Computed values

vdW-DF-C09 run on trigonal ordered Cd₀.₅Zn₀.₅S [P3m1, trigonal], +1% biaxial strain parallel to (101̄0) finished: CBM effective mass = 0.14 m0
r²SCAN run on wurtzite CdTe [P6₃mc, hexagonal] finished: incompressibility = 40 GPa [experiment: CdTe (zincblende, F-43m): bulk modulus 42 GPa (powder, high-pressure XRD)]
PBE+D3(BJ) run on AuVO2 [R-3m], spins alternating (0001) planes finished: D_calc = 8.676 g/cm³, nearest-neighbor distance averaged over all atoms = 2.147 angstrom
r²SCAN run on CuPt-ordered Ga₀.₅Al₀.₅As, uniaxial strain ε = -0.75% along [0001] finished: min. optical phonon freq. at Γ (imag. as negative) = 66.23 cm⁻¹
PET-OMat-S (machine-learned potential) run on monoclinic ordered Ta₀.₅Nb₀.₅C [C2/m, monoclinic], uniaxial strain ε = +0.8% along [001] finished: ΔE vs. the undeformed cell = 0.906 meV/atom, applied uniaxial stress (σ > 0 for tension) = 3.157 GPa
HSE run on monoclinic ZrSi₃O₈ [C2, monoclinic] finished: calculated lowest direct bandgap = 6.957 eV
LDA run on rhombohedral ordered Sc₀.₅Ga₀.₅N [R3̄m, rhombohedral] finished: calculated bandgap energy = 1.3 eV
GGA-PBEsol run on tetragonal TiSi [P4/nmm, tetragonal] finished: mean atomic volume = 15 A^3/atom
PBE+U run on monoclinic Sr₂MnO₃ [C2/c, monoclinic] finished: total magnetic moment per atom = 0.0 μB per atom
GGA-PBE run on trigonal PbZnS₂ [P3m1, trigonal] finished: D_calc = 5.184 g/cm³, nearest-neighbor distance averaged over all atoms = 2.488 angstrom, a = 3.953 angstrom, c = 7.971 angstrom, mean bond length between the Pb site and its 4 nearest neighbours = 2.889 angstrom
LDA run on rhombohedral PbSi₃ [R3m, rhombohedral] finished: mean atomic volume = 23 A^3/atom
r²SCAN run on cubic perovskite BaRuO₃ [Pm3̄m, cubic] finished: total magnetic moment per atom = 0.5 μB per atom [experiment: saturation moment per atom 0.16 μB (3C cubic perovskite)]
GGA-PBEsol run on cubic ordered Ba₀.₂₅Sr₀.₇₅ [Fm3̄m, cubic] finished: mean atomic volume = 53 A^3/atom
GGA-PBEsol run on monoclinic PtCo₂Pd₅ [Pm, monoclinic] finished: DOS near E_F (about ±0.2 eV) = 1.079 states/eV per atom, spin polarization near E_F = -55.19 %, maximum atom-resolved spin moment = 2.034 μ_B
HSE06@PBE run on chalcopyrite MgSiAs₂ finished: calculated lowest direct bandgap = 1.749 eV [experiment: optical gap 1.83 eV (at an unstated temperature)]
PET-OMAD-S (machine-learned potential) run on orthorhombic CdAl₂Se₂Te₂ [Ama2, orthorhombic], 50% unlike-species pairs, C2 ordering finished: incompressibility = 33 GPa